Simulation summary

Formula  Space group  Case  Method  Remark  Result  lab value
calcium pyroniobate  Pna2₁  -  r2SCAN meta-GGA  -  crystal density 4.41 g/cm3; decomposition energy ΔEd (compound minus competing phases) 38 meV atom⁻¹; E_coh 6.52 eV atom⁻¹  Ca2Nb2O7 (P21): density 4.39 g/cm³
Th4NbMoC4  Cm  -  r2SCAN meta-GGA  -  calculated band gap 0.0 eV  -
GaPtScZn  F4̄3m  -  r2SCAN meta-GGA  -  crystal density 9.78 g/cm3; E_coh 4.24 eV atom⁻¹; N(EF) 0.365 per eV per atom  -
CsLa2GeCl2  P-3m1  -  r²SCAN+rVV10  -  calculated band gap 0.0 eV  -
AsKMn₂S  I4mm  -  HSE06 hybrid DFT  -  calculated minimum direct band gap 1.89 eV  -
tin(II) tungstate  C2/c  -  an independent-particle absorption spectrum (r²SCAN, shifted to HSE06's gap)  -  Δn(589 nm) 0.214; n(589 nm) 2.36; calculated blueshift of the optical absorption onset from the electronic band gap 0.07 eV  -
NiTeO4  Cmmm  -  r²SCAN+rVV10, averaged at 300 K  -  average effective mass of holes 3.43 m0  -
CaS₃Th₂  I4/mmm  -  r²SCAN+rVV10  -  heat of formation -2.2 eV atom⁻¹  -
Fe₆SiTi  P4/mmm  -  r2SCAN meta-GGA  -  decomposition energy ΔEd (compound minus competing phases) 93 meV atom⁻¹; N(EF) 0.57 per eV per atom  -
MoSeTe₃W  Pm  -  a calculation of effective masses (r²SCAN on HSE06's structure, without spin-orbit coupling)  or more  hole effective mass in the heaviest direction 50 m0  -
rock-salt silver monochloride  Fm3̄m  -  PBE0  -  calculated band gap 3.1 eV  band gap 3.2 eV (298 K)
Ti7Ru4Cu4  I4/mmm  -  GGA-PBE  -  total magnetic moment per atom 0.0 μ_B/atom  -
Sc2NH  R-3m  -  r2SCAN meta-GGA  -  bandwidth of hyperbolic dispersion 0.00 eV; metric chroma (C*) 5; lightness L* 62; redness (a*) -3; b* (yellowness/blueness) -3; lowest principal plasma energy 2.98 eV  -
ScNiSi3  Cmmm  -  r2SCAN meta-GGA  -  flat-surface absorptance averaged over the solar spectrum 46 %; −Re(ε)/Im(ε) at a wavelength of 633 nm 0.00; reflectivity at 633 nm 52 %; daylight transmittance at a film thickness of 10 nm 21 %; difference in %R between polarizations (λ = 633 nm) 5 points; imaginary part of the interband dielectric function averaged over 800–2500 nm 22.2  -
RuSbSc  Pnma  -  GGA-PBE  -  heat of formation -0.7 eV atom⁻¹  -
natisite-type lithium titanosilicate  -  -  r2SCAN meta-GGA  -  heat of formation -2.9 eV atom⁻¹  -
AuGa₈  R3̄m  -  r2SCAN meta-GGA  -  heat of formation 0.1 eV atom⁻¹  -
CaGeN  P4/nmm  -  r²SCAN+rVV10, for the best-conducting or the mean polarisation  -  ħω_p of the lowest plasmon (most conductive polarisation or polarisation average) 2.88 eV  -
HgI₄Pb  C2/m  -  r2SCAN meta-GGA  -  electron density-of-states effective mass 0.41 m0; smallest principal value of the conduction-band effective mass tensor 0.32 m0; heaviest principal electron mass 0.62 m0; energy separation to the next conduction band at the CBM 1.87 eV; hole density-of-states effective mass 1.37 m0; mh* along the lightest direction 0.71 m0  -
calcium thorium phosphate  Pc  temperature: 300, mass of: Ca, mass: 173.0  Boltzmann equation in r²SCAN, with Ca's mass set to 173  -  off-diagonal share of the phonon thermal conductivity at room temperature from r2SCAN Boltzmann transport with one atomic species assigned a different mass 15 %; r2SCAN BTE 4ph share of heat-carrying phonon scattering at room temperature with mass substitution on one element 8 %; Λ50 at room temperature (phonon BTE, r2SCAN, mass of one element changed) 22.4 nm  -
Ba₂LaO₆V  Cmc2₁  -  r2SCAN meta-GGA  -  maximum electromechanical coupling coefficient k_t² 1.9 %; d33,max 3.8 pC/N; highest longitudinal piezoelectric stress constant 0.56 C/m2; maximum e31,f 0.23 C/m2; maximum piezoelectric voltage constant g33 27.4 mV m/N; maximum piezoelectric energy-harvesting FOM (e31,f)²/(ε_0ε_r) 0.5 GPa  -
C₃SnTi₄  P3m1  -  r2SCAN meta-GGA  -  total magnetic moment per atom 0.0 μ_B/atom  -
AsPb  Fm3̄m  -  GGA-PBEsol  -  ω_log 10.4 meV; defect-free London length λL 29 nm; intrinsic coherence length ξ0 592 nm; relative width of the superconducting gap distribution on the Fermi surface 44 %; λ⟨ω²⟩ 91 meV²  -
C₂I₂SeY₄  P3̄m1  -  r²SCAN+rVV10  -  total magnetic moment per atom 0.0 μ_B/atom  -
LiNb₃O₉Zn  P3c1  -  HSE06, on the structure from r²SCAN, of the electrons alone, at long wavelengths  -  refractive index from the HSE06 hybrid functional 2.202; HSE06-calculated refractive-index anisotropy Δn 0.067  -
NNaSn  P6₃mc  -  HSE06 hybrid DFT  -  calculated band gap 1.7 eV  -
C₆Ca₂GaSi  P6̄m2  -  r2SCAN meta-GGA  -  bandwidth of hyperbolic dispersion 0.00 eV; metric chroma (C*) 14; lightness L* 63; redness (a*) 11; b* (yellowness/blueness) -9; lowest principal plasma energy 1.59 eV  -
ordered Hg₀.₂Zn₀.₈Te  Imm2  temperature: 300, bands: hse06, carriers: electrons, doping: 19  phonons at Γ and the response to a field (r²SCAN+rVV10)  -  total (electronic + ionic) dielectric constant passed to AMSET 12.1; effective polar phonon frequency in energy units 17 meV  -
Be₄Cu  P3̄m1  -  anisotropic Eliashberg theory in r²SCAN  -  Tc within anisotropic Migdal-Eliashberg theory at the r2SCAN level 0.5 K  -
β-diarsenic tritelluride  -  -  r2SCAN meta-GGA  -  ε_inf 49.23  -
Nd3Si2C2  Cmmm  -  r2SCAN meta-GGA  -  heat of formation -0.6 eV atom⁻¹  -
Hg₂Th  P6₃/mmc  -  r2SCAN meta-GGA  -  atomic volume 26 A^3/atom  volume 24.96 Å³/atom (diffraction)